When InGaAlSb3 (Cm, No. 8) is calculated with DFT-LDA, the energy of mixing from Ga2AlSb3 and In2AlSb3 in the Cm structure is 4.526 meV/atom.
We ran r2SCAN+rVV10 on SnPbTi2O6 (I4mm, No. 107) and found that its hole mass (harmonic mean over directions) is 0.637 m_e.
We ran r2SCAN+D3(BJ)-ATM on rutile ruthenium(IV) oxide and found that its volume is 10.4 Å³/atom. When it is measured, the volume is 10.46 Å³/atom (diffraction).
We ran vdW-DF3-opt2 on wurtzite indium arsenide and found that its volume is 29.0 Å³/atom. In experiments on InAs (F-43m), the volume is 27.79 Å³/atom (diffraction).
When Hf2TiRuN4 (P2/m, No. 10) is calculated with HSE, the volume is 10.6 Å³/atom.
When zinc blende gallium antimonide (F-43m, No. 216) ((111) plane strained biaxially by +2.4%, remaining dimensions unchanged) is calculated with PET-MAD-S 1.6+D3(BJ) (machine-learned potential), the energy relative to the unstrained cell is 12.42 meV/atom and the mean in-plane stress, positive in tension is 2.734 GPa.
When scheelite-type barium tungstate (6 GPa) is calculated with HSE, the computed smallest direct gap is 6.398 eV.
When K2ScF5 (P4/mmm, No. 123) is calculated with PET-MAD-S 1.6 (machine-learned potential), the formation energy is -3.66 eV/atom.
When CsTlSe (P4/nmm, No. 129) is calculated with HSE, the computed smallest direct gap is 1.594 eV.
We ran GGA-PBEsol on AlInGa4P2As4 (C222, No. 21) and found that its volume is 22.6 Å³/atom.
When SrNiSeO6 (P312) is calculated with HSE, the bulk modulus is 124 GPa.
When AlBN2 (Pmn21) is calculated with PET-MAD-S 1.6+D3(BJ) (machine-learned potential), the volume is 7.9 Å³/atom.
When beta-NiMn (under uniaxial strain of -0.8% in the [110] direction) is calculated with r2SCAN-L, the density of states within about 0.2 eV of the Fermi level is 0.629 states/eV per atom, the mean Fermi velocity is 3.614 10⁵ m/s, the spin polarisation near the Fermi level is -51.62 %, the largest spin moment on one atom is 3.702 μB, the energy relative to the unstrained cell is -2.605 meV/atom and the uniaxial stress, positive in tension is 1.553 GPa.
When tetragonal SiS2 (I-42d) is calculated with GGA-PBEsol, the mean lattice thermal conductivity at 300 K is 10.75 W/(m K), the lattice thermal conductivity across the c axis at 300 K is 9.691 W/(m K), the lattice thermal conductivity along the c axis at 300 K is 12.86 W/(m K) and the mean lattice thermal conductivity at 300 K with a single isotope of each element is 10.91 W/(m K).
We ran GGA-PBEsol on ordered Hg0.5Mg0.5S0.75Se0.25 (Pmm2, No. 25) and found that its volume is 24.7 Å³/atom.
We ran r2SCAN+D3(BJ) on BiSbTe3 (P2/m) (at 0.5 GPa) and found that its longest distance from Te to its first shell of neighbours is 3.217 Å and its change in volume is -1.638 %.